Calculations on CdKSb (space group P4/nmm) ((001) in-plane biaxial strain of -1%) with PET-MAD-S 1.6 (machine-learned potential) (remark: without LO-TO splitting) yield a maximum zone-center phonon frequency (no LO-TO splitting) of 145 1/cm.
With DFT-PBEsol, we obtain for Ni2OS (space group P-6m2) (at 10 gigapascals) a lattice parameter a of 3.051 Å, a unit-cell edge length c of 5.008 Å, a density of 6.803 g cm⁻³ and a mean distance to the closest neighbouring atom of 2.151 Å.
With DFT (LDA), we obtain for CrPtO2 (space group C2/m) ([001] axis strained uniaxially by +1.2%) a magnetization M of 0.00 μB per atom.
With DFT-PBE, we obtain for SnSi3CGe3 (space group Cm) (-0.75% biaxial strain in the (001) plane) a maximum first-shell bond length around germanium of 2.666 Å and an out-of-plane strain normal to (001) of 0.591 %.
With WC, we obtain for IrNiGeSi (space group Pmn21) a density of states within about 0.2 eV of the Fermi energy of 0.178 states/eV per atom.
Calculations on bismuth orthoniobate (BiNbO4) (space group Cmmm) with DFT (r2SCAN) yield an electron effective mass m* of 0.60 m_e.
Calculations on θ-tantalum(III) nitride with DFT-PBEsol yield a bulk elastic modulus of 365 GPa. Experiment gives TaN (P-6m2) a bulk modulus of 369 GPa (powder, synchrotron XRD in a diamond anvil cell to 41 GPa).
Calculations on GaScY2N4 (space group I4/mmm) with DFT-PBE yield a formation energy from the elements of -1.15 eV atom⁻¹.
With GFN1-xTB (tight binding), we obtain for dhcp Pd (space group P63/mmc) a volume per atom of 15.8 Å^3/atom. Experimentally, Pd (Fm-3m) has a volume of 14.75 Å³/atom (diffraction).
With DFT (r2SCAN), we obtain for Ge2BiSbTe5 (space group Cm) (-1.5% biaxial strain in the (001) plane) a maximum first-shell bond length around germanium of 3.398 Å and an out-of-plane strain normal to (001) of 0.867 %.
Calculations on trilithium arsenide (Li3As) (space group Fm-3m) with DFT-PBEsol yield a frequency of the lowest Γ-point optical mode (negative values denote imaginary frequencies) of 192.2 1/cm.
With GFN1-xTB (tight binding), we obtain for ordered Si0.5Ge0.25Sn0.25 (space group P3m1) ([11-20] axis strained uniaxially by +0.8%) an E_strained − E_unstrained of 0.332 meV per atom and a uniaxial stress (tension positive) of 0.575 GPa.
With DFT-PBE, we obtain for AlGaBN3 (space group P3m1) an electron effective mass m* of 0.41 m_e.
With PBE+D3(BJ), we obtain for rock-salt ZnO (space group Fm-3m) (remark: doubtful) a mean distance to the closest neighbouring atom of 2.147 Å and an average Zn-site bond length (2 nearest neighbors) of 2.147 Å.
Calculations on K3Ca2SbO6 (space group Fddd) (-1.2% uniaxial strain along [010]) with DFT-PBEsol yield a lattice parameter a of 7.224 Å, a b-axis length of 9.705 Å, a unit-cell edge length c of 20.13 Å, a density of 3.909 g cm⁻³, a mean distance to the closest neighbouring atom of 2.240 Å and a min. Ca–1NN distance of 2.345 Å.
Calculations on α-quartz silicon(IV) oxide (at 4.5 gigapascals) with DFT (LDA) yield a relative volume change of -9.377 %.
With DFT-PBE, we obtain for Fe8Mo3Ti (space group P3m1) ([0001] axis strained uniaxially by -1%) a theoretical VBM–CBM gap of 0.00 eV.
Calculations on NaLiSbNbS6 (space group R3) ([0001] axis strained uniaxially by +4.5%) with DFT-PBE yield a theoretical VBM–CBM gap of 0.55 eV.
Calculations on copper dichloride (CuCl2) (space group P4/mmm) with PBE+D3(BJ) yield a density of 2.981 g cm⁻³, a mean distance to the closest neighbouring atom of 2.247 Å, a lattice parameter a of 4.494 Å, a unit-cell edge length c of 3.709 Å and a minimum Cu–neighbor distance d_min of 2.247 Å. As measured, CuCl2 (C2/m) has a density of 3.386 g/cm³ (anhydrous).
With PET-OMAD-S (machine-learned potential), we obtain for rock-salt lanthanum monoselenide (space group Fm-3m) a bulk elastic modulus of 86 GPa. In the lab, it shows a bulk modulus of 74 GPa.
With DFT (r2SCAN), we obtain for hafnium(IV) selenide (HfSe2) (space group Fm-3m) a theoretical VBM–CBM gap of 0.00 eV. As measured, HfSe2 (1T) has a band gap of 1.1 eV (indirect).
With DFT-PBE, we obtain for a freestanding sheet of ordered ZrSe1.5S0.5 (remark: doubtful: it includes the strain energy of another functional's geometry) a formation energy from the elements of -1.40 eV atom⁻¹.
With DFT (r2SCAN), we obtain for Ti2Sr2Sb2OF2 (space group I4/mmm) (at the lattice parameters of Sr2Ti2As2OF2) a mean distance to the closest neighbouring atom of 2.373 Å and an average Sb-site bond length (4 nearest neighbors) of 2.814 Å.
With PBE+U, we obtain for Zn7Co2CdO10 (space group P3m1) a maximum spin magnetic moment on a single atom of 2.700 μ_B.